First-principles data

HSEsol run on willemite-II Si3N4, O dopant on a N site (O(N)), 6.25% O finished: calculated maximum gap around the Fermi energy = 4.914 eV, calculated ε(lowest unoccupied) − ε(highest occupied) = 0.000 eV [measured: undoped Si3N4 (amorphous): band gap = 5.0 eV (298 K)]
PBE0 run on AlN [F-43m], Si substituting for N, 1 in 27 (remark: doubtful) finished: calculated maximum gap around the Fermi energy = 1.771 eV [measured: undoped AlN (zincblende, F-43m): band gap = 5.4 eV (0 K)]
HSE06 run on SnSi5C6 [P3m1] finished: calculated maximum gap around the Fermi energy = 1.760 eV, calculated ε(lowest unoccupied) − ε(highest occupied) = 1.760 eV
PBEsol run on GeBiSbTe4, nanosheet finished: calculated maximum gap around the Fermi energy = 0.388 eV, calculated ε(lowest unoccupied) − ε(highest occupied) = 0.388 eV
HSE06@PBE run on BN, nanosheet, under +1.6% of biaxial strain in its plane finished: calculated maximum gap around the Fermi energy = 5.685 eV, calculated ε(lowest unoccupied) − ε(highest occupied) = 5.685 eV
PBE+D3(BJ) run on kyanite (Al2SiO5) [P-1, No. 2], Sn dopant on an Al site (Sn(Al)) (site 2 of 4), 1 in 8 finished: calculated maximum gap around the Fermi energy = 3.247 eV, calculated ε(lowest unoccupied) − ε(highest occupied) = 0.000 eV [measured: undoped Al2SiO5 (kyanite, P-1): band gap = 9.4 eV (300 K, normal-incidence specular reflectance)]
HSE06@PBE run on ordered Li0.8Na0.2F [I4/mmm, No. 139], Cd dopant on a Li site (Cd(Li)) (site 1 of 2), 1 in 20 finished: calculated maximum gap around the Fermi energy = 6.190 eV, calculated ε(lowest unoccupied) − ε(highest occupied) = 1.212 eV, total spin moment ms of the cell = 1 Bohr magnetons, maximum site-projected spin moment = 0.243 Bohr magnetons
PBEsol+D3 run on orthorhombic tridymite (SiO2) [C2221, No. 20] finished: calculated maximum gap around the Fermi energy = 5.551 eV, calculated ε(lowest unoccupied) − ε(highest occupied) = 5.551 eV [measured: SiO2 (phase not stated): band gap = 9.0 eV (300 K)]
HSE06@PBE run on ordered Sb2S1.5Te1.5, nanosheet finished: calculated maximum gap around the Fermi energy = 1.002 eV, calculated ε(lowest unoccupied) − ε(highest occupied) = 1.002 eV
HSE06@PBE run on TaMo2ReS8 [Pmm2] finished: calculated maximum gap around the Fermi energy = 1.125 eV, calculated ε(lowest unoccupied) − ε(highest occupied) = 1.125 eV
r2SCAN run on CdZn4Se5 [Cm] finished: calculated maximum gap around the Fermi energy = 1.391 eV, calculated ε(lowest unoccupied) − ε(highest occupied) = 1.391 eV [measured: Cd0.2Zn0.8Se (alloy, zincblende, F-43m): band gap = 2.37 eV (film, 300 K, spectroscopic ellipsometry)]
HSE06@PBE run on In2AlN3 [P3m1], Ga substituting for Al, 1 in 4 finished: calculated maximum gap around the Fermi energy = 1.240 eV, calculated ε(lowest unoccupied) − ε(highest occupied) = 1.240 eV